We ran PET-MAD-S 1.6 (machine-learned potential) on orthorhombic Hf2ZrN in Pnna and found that its volume is 17.5 Å³/atom.
We ran MACE-MPA-0 (machine-learned potential) on TiMnCoSn in F-43m and found that its volume is 14.4 Å³/atom.
We ran r2SCAN+D3(BJ)-ATM on monoclinic LiPoO2Br in P2_1/m and found that its volume is 18.4 Å³/atom.
When rock-salt HgS in Fm-3m is calculated with r2SCAN+rVV10, the volume is 20.8 Å³/atom. Experiment gives HgS (F-43m) a volume of 25.05 Å³/atom (diffraction).